Calculated properties

Measurements on C9H4Cl3IO (P-1) find a volume of 15.76 Å³/atom (296 K, diffraction). triclinic C9H4Cl3IO (P-1) was studied in rVV10, where its V/N equals 14.7 Å³/atom.
Within HSE06+D3, As2S2Se (R-3m) (-0.75% biaxial strain in the (0001) plane) is found to have a CBM effective mass of 0.19 m_0.
CsTaBr3 (P63/mmc) (on the lattice of CsTaCl3) was studied in HSE06, where its calculated energy gap equals 0.00 eV.
orthorhombic Mo-Ir-Co-Al compound MoIrCo5Al (Amm2) was studied in r²SCAN, where its enthalpy of formation equals 0.01 eV atom⁻¹.